hexagonal WMo2C3 (space group P-6m2, #187), at 6 GPa; DFT (LDA); density of states N(E) averaged over approximately E_F ± 0.2 eV 0.189 states/eV per atom
WMoS4, sheet, -0.5% biaxial strain in its plane; DFT-PBE; ΔE vs. the undeformed cell 1.014 meV atom⁻¹; average in-plane stress (tensile positive) -0.905 N/m
hexagonal W2TaReS8 (space group P-6m2, #187); DFT (LDA); net magnetic moment μ 0.00 Bohr magnetons per atom
cubic Ge2Si (space group Fm-3m, #225); DFT-PBE; V/N 20.1 Å³ per atom
K2ClBr (space group R-3m), -3% biaxial strain in the (0001) plane, other dimensions held; MACE-MPA-0+D3(BJ) (machine-learned potential); lowest zone-centre optic mode frequency (negative when imaginary) 92.98 cm⁻¹
orthorhombic ZrSi2O6 (space group C222, #21); DFT-HSE06; calculated bandgap 6.73 eV
MoTe4Br, freestanding sheet; DFT-r2SCAN; E_vac − E_CBM 4.02 eV
Ga2Al4NP5 (space group P3m1); GFN1-xTB (tight binding); G_Hill 34.78 GPa; modulus of elasticity (Hill average) 89.79 GPa; C11 122.4 GPa; C12 54.55 GPa; C13 37.78 GPa; C33 139.2 GPa
triclinic TlS2VO8 (space group P-1, #2); DFT-r2SCAN; largest on-site spin moment 1.860 μB
GaB7N4As4 (space group Pmm2); GFN1-xTB (tight binding); lowest zone-centre optic mode frequency (negative when imaginary) -230.9 cm⁻¹
full-Heusler TiNi2Sn; rev-vdW-DF2; V/N 14.1 Å³ per atom [experimental value: volume 14.11 Å³/atom (diffraction)]
monoclinic BaSrGa8 (space group C2/m, #12), -1% uniaxial strain along [100]; DFT-PBE; V/N 22.6 Å³ per atom
rhombohedral GaSbSeTe2 (space group R3m, #160); PBE+D3(BJ); lowest zone-centre optic mode frequency (negative when imaginary) 35.05 cm⁻¹
BSb, sheet; WC; ionization potential (IP) 4.57 eV
rhombohedral CsPt2Te3 (space group R-3m, #166); DFT-r2SCAN; ΔE_f -0.73 eV per atom
trigonal Ge2Al2S5 (space group P-3m1, #164); PET-OMAD-S (machine-learned potential) (remark: doubtful: it includes the strain energy of another functional's geometry); ΔE_f -0.67 eV per atom
Pb6SSe3Te2 (space group Pm), +3% uniaxial strain along [001]; DFT-PBEsol; V/N 29.8 Å³ per atom
orthorhombic CdZnSeS (space group Pmm2, #25), -3% biaxial strain in the (001) plane; PBE+D4; V/N 23.3 Å³ per atom
monoclinic K2SnGeI6 (space group Pm, #6); DFT-r2SCAN; calculated smallest direct gap 2.340 eV
SnSSe, freestanding sheet; DFT-r2SCAN; E_vac − E_CBM 5.26 eV
tetragonal ZrGeTiSiS8 (space group I-4m2, #119), at 10 GPa; DFT-PBEsol; V/N 19.1 Å³ per atom
tetragonal MgGeSi2P4 (space group I-4, #82); PET-OMat-S (machine-learned potential); V/N 21.0 Å³ per atom
beta-Pt2Si, +3.6% uniaxial strain along [0001], other dimensions held; LDA (VWN); density of states N(E) averaged over approximately E_F ± 0.2 eV 0.223 states/eV per atom
hexagonal LaZn3Si2 (space group P6/mmm, #191); DFT-r2SCAN (remark: doubtful: it includes the strain energy of another functional's geometry); ΔE_f -0.17 eV per atom
trigonal Y3Sc2AlN6 (space group P3m1, #156), -1% biaxial strain in the (0001) plane; MACE-MPA-0 (machine-learned potential); V/N 12.4 Å³ per atom
monoclinic Hf6CoNi3Si6 (space group Cm, #8), +0.75% biaxial strain in the (001) plane; PET-OMat-S (machine-learned potential); V/N 15.4 Å³ per atom
HgZnS2 (space group P3m1), P3m1 order with 38% unlike pairs; PET-OMat-S (machine-learned potential); ΔE_f -0.43 eV per atom
AlN; PBE+D3(BJ); calculated smallest direct gap 4.290 eV [experimental value: band gap 6.2 eV (2H, 300 K)]
Mg5Zn2O7 (space group I4/mmm), +1.2% uniaxial strain along [001]; SevenNet-l3i5 (machine-learned potential); ΔE vs. the undeformed cell 0.789 meV atom⁻¹; longitudinal stress in uniaxial tension (+) or compression (−) 2.111 GPa
Zn2PCl (space group P3m1), +0.75% biaxial strain in the (0001) plane; PBE+D3(BJ); ΔE vs. the undeformed cell 0.673 meV atom⁻¹; average in-plane stress (tensile positive) 1.011 GPa
hexagonal Cd3B2Pb3C2 (space group P-6m2, #187); SCAN; density of states N(E) averaged over approximately E_F ± 0.2 eV 0.386 states/eV per atom
monoclinic ScInNb2O8 (space group P2, #3); MACE-MPA-0 (machine-learned potential); lowest zone-centre optic mode frequency (negative when imaginary) 115.4 cm⁻¹